Calculated properties

RS-DDH predicts that hilgardite-1A (Ca2H2B5O10Cl) in P1 has a calculated widest gap near the Fermi level of 8.501 eV and a calculated gap between filled and empty levels of 8.501 eV.
r2SCAN50 predicts that a neutral Sn-on-Mg antisite defect in MgGa<sub>2</sub>SnO<sub>6</sub> in R3, rhombohedral (40-atom cell) has a calculated widest gap near the Fermi level of 4.170 eV and a calculated gap between filled and empty levels of 3.615 eV.
HSE gives KCuS in P6<sub>3</sub>/mmc, hexagonal a calculated widest gap near the Fermi level of 1.662 eV and a calculated gap between filled and empty levels of 1.662 eV.
rSCAN gives a Zn atom occupying an Al lattice site (site 3 of 8) in Al<sub>8</sub>PAs<sub>5</sub>Sb<sub>2</sub> in Cm, monoclinic (1 in 24) a calculated widest gap near the Fermi level of 0.993 eV and a calculated gap between filled and empty levels of 0.000 eV.
HSE gives ZnAl<sub>4</sub>O<sub>7</sub> in C2/c, monoclinic a calculated widest gap near the Fermi level of 5.863 eV and a calculated gap between filled and empty levels of 5.863 eV.
HSE gives a W atom occupying an Ag lattice site in AgBC<sub>4</sub>N<sub>4</sub> in P-43m, cubic (1 in 4) a calculated widest gap near the Fermi level of 2.227 eV, a net spin moment of the cell of 1 μB and a largest spin moment on one atom of 0.259 μB.
Experimentally, undoped CuAlSe2 (chalcopyrite, I-42d) has a band gap of 2.67 eV. DD-RSH-CAM predicts that a C atom occupying a Se lattice site in chalcopyrite CuAlSe<sub>2</sub> (12.5% C) has a calculated widest gap near the Fermi level of 1.756 eV, a calculated gap between filled and empty levels of 0.687 eV, a net spin moment of the cell of 0.000 μB and a largest spin moment on one atom of 0.018 μB.
r²SCAN predicts that a Br atom occupying a Te lattice site in CaScCuS<sub>2</sub>Te in Cmcm, orthorhombic (1 in 6) has a calculated widest gap near the Fermi level of 0.611 eV and a calculated gap between filled and empty levels of 0.000 eV.
GGA-PBEsol predicts that a neutral In vacancy defect (site 7 of 7) in In<sub>7</sub>GaP<sub>6</sub>As<sub>2</sub> in Pm, monoclinic (32-atom cell) has a calculated widest gap near the Fermi level of 0.294 eV and a calculated gap between filled and empty levels of 0.000 eV.
Measurements on undoped CaF2 (Fm-3m) find a band gap of 12.0 eV. HSE predicts that a Ba atom occupying a Ca lattice site in CaF<sub>2</sub> in Pnma, orthorhombic (25% Ba) has a calculated widest gap near the Fermi level of 9.101 eV and a calculated gap between filled and empty levels of 9.101 eV.
HSE gives Cd substituting for Zn in Mg2ZnSb2 in P3m1 (1 in 9) a calculated widest gap near the Fermi level of 0.216 eV and a calculated gap between filled and empty levels of 0.216 eV.
HSE06+D3(BJ) predicts that S substituting for I in NbSe2IBr in P-1 (1 in 6) has a calculated widest gap near the Fermi level of 0.935 eV, a calculated gap between filled and empty levels of 0.935 eV, a net spin moment of the cell of 1 μB and a largest spin moment on one atom of 0.502 μB.
DD-PBE0 predicts that In3Ga5Se8 in P3m1 has a calculated widest gap near the Fermi level of 1.327 eV and a calculated gap between filled and empty levels of 1.327 eV.
HSE predicts that Ca<sub>3</sub>Al<sub>3</sub>Si<sub>2</sub>SbO<sub>14</sub> in P321, trigonal has a calculated widest gap near the Fermi level of 6.041 eV and a calculated gap between filled and empty levels of 6.041 eV.
RS-DDH predicts that a neutral Ga vacancy (next to 4 N) in GaAl3N3P in Cm (32-atom cell) (remark: doubtful: the moment doesn't fit the electron count, so bands are partly filled on this k-mesh) has a calculated widest gap near the Fermi level of 0.583 eV, a calculated gap between filled and empty levels of 0.000 eV, a net spin moment of the cell of 2 μB and a largest spin moment on one atom of 0.514 μB.
HSE predicts that a Ga atom occupying a Ca lattice site in CaAl<sub>2</sub>O<sub>4</sub> in P2<sub>1</sub>/m, monoclinic (1 in 4) has a calculated widest gap near the Fermi level of 2.474 eV, a calculated gap between filled and empty levels of 1.522 eV, a net spin moment of the cell of 1 μB and a largest spin moment on one atom of 0.452 μB.